First-principles data

Ge$_{3}$Si$_{13}$ (Cm, #8) was studied in GLLB-SC, where its calculated band gap equals 1.0 eV.
SnGe$_{2}$N$_{4}$ (Pm, #6) was studied in PBE, where its calculated band gap equals 0.9 eV.
MoTaS3Se (P-6m2) (on the lattice of MoReS3Se) was studied in PBE+D3(BJ), where its calculated band gap equals 0.0 eV.
tantala (Cmmm, #65) was studied in HSE06@PBE, where its calculated band gap equals 4.0 eV. As measured, Ta2O5 (phase not stated) has a band gap of 4.2 eV (300 K).
rock-salt barium sulfide (Fm$\bar{3}$m, #225) (+1.5% biaxial strain in the (001) plane, other dimensions held) was studied in PBE, where its calculated band gap equals 2.2 eV. Experiment gives unstrained BaS (rock salt, Fm-3m) a band gap of 3.8 eV.
WRuP$_{2}$ (Pmn2$_{1}$, #31) was studied in PBEsol, where its calculated band gap equals 0.0 eV.
Within r2SCAN, Zr2N2S (P63/mmc) (at 3 GPa) is found to have a calculated band gap of 0.9 eV. Experimentally, Zr2N2S (P63/mmc) has an optical gap of 2.9 eV (film, nanostructure, 99 nm, ellipsometry).
NiCuAl2 (R3m) (on the lattice of AgCuAl2) was studied in AM05, where its calculated band gap equals 0.0 eV.
TaVMoSi$_{6}$ (P2, #3) (+2.4% biaxial strain in the (001) plane) was studied in PBE, where its calculated band gap equals 0.0 eV.
Within HSE06@PBE, a sheet of magnesium chloride (on the lattice of MgBr2) is found to have a calculated band gap of 7.0 eV.
rubidium hydroxide (P2$_{1}$/m, #11) (+1.5% biaxial strain in the (010) plane) was studied in HSE06, where its calculated band gap equals 4.9 eV.
Within r2SCAN, TiPS$_{3}$ (R$\bar{3}$, #148) (on the lattice of TiPSe3) is found to have a calculated band gap of 0.0 eV.
Within PBE, SrCaTiZrO$_{6}$ (F$\bar{4}$3m, #216) (on the lattice of SrCaHfZrO6) is found to have a calculated band gap of 2.3 eV.
Bi$_{4}$PO$_{4}$I (C2/m, #12) was studied in LDA, where its calculated band gap equals 0.3 eV.
Within PBE0@PBE, alpha-silicon nitride is found to have a calculated band gap of 6.8 eV. As measured, Si3N4 (P31c) has an optical gap of 5.6 eV (powder, diffuse reflectance edge).
AlCl3 (C2/m) (+1% biaxial strain in the (001) plane) was studied in r²SCAN+rVV10, where its calculated band gap equals 5.8 eV.
Within HSE06+D3(BJ), Ba$_{2}$SnTiO$_{6}$ (Amm2, #38) is found to have a calculated band gap of 3.9 eV.
PtAu (P-6m2) (+2.25% biaxial strain in the (0001) plane) was studied in revPBE, where its calculated band gap equals 0.0 eV. In the lab, unstrained Au0.5Pt0.5 (alloy) shows a band gap of 0 eV (metallic, no gap).
Within PBE+D3(BJ), bismuth antimonide (P6$_{3}$mc, #186) is found to have a calculated band gap of 0.0 eV.
Within HSE06@PBE, Mo4SeTe7 (P3m1) (+0.5% uniaxial strain along [1-100]) is found to have a calculated band gap of 0.9 eV.
MnFePtNi$_{9}$ (P3m1, #156) was studied in LAK, where its calculated band gap equals 0.0 eV.
Sc3AlN4 (P3m1) (on the lattice of In3AlN4) was studied in GW (G0W0@PBEsol), where its calculated band gap equals 3.7 eV.
NbPtSe$_{4}$ (P2/m, #10) (at 1 GPa) was studied in LDA, where its calculated band gap equals 0.0 eV.
Within HSE06@PBE, chalcopyrite MgSiN2 (I-42d) (+1% uniaxial strain along [110]) is found to have a calculated band gap of 4.8 eV. Experiment gives unstrained MgSiN2 (Pna21) a band gap of 5.6 eV (X-ray emission and absorption).
HfTaN$_{2}$ (P4/mmm, #123) was studied in PBE, where its calculated band gap equals 0.0 eV.
A sheet of Hf$_{3}$TaS$_{3}$Se$_{5}$ was studied in r2SCAN, where its calculated band gap equals 0.0 eV.
CsPbSnI$_{5}$ (Fmmm, #69) (-0.5% uniaxial strain along [010]) was studied in PBE0@PBE, where its calculated band gap equals 3.1 eV.
Within HSE06@PBE, MgCd$_{3}$S$_{2}$Se$_{2}$ (Cm, #8) (-3% biaxial strain in the (001) plane, other dimensions held) is found to have a calculated band gap of 2.0 eV.
Cu$_{5}$Al$_{3}$ (P$\bar{6}$m2, #187) was studied in r2SCAN, where its calculated band gap equals 0.0 eV.
PZT 50/50 (I4mm, #107) (+0.8% uniaxial strain along [001]) was studied in PBEsol, where its calculated band gap equals 2.2 eV.
Ge$_{2}$ScGaTe$_{5}$ (P3m1, #156) was studied in HSE06, where its calculated band gap equals 0.0 eV.
Within HSEsol, InN (P-6m2) is found to have a calculated band gap of 0.0 eV. In the lab, InN (phase not stated) shows a band gap of 0.7 eV (typical value).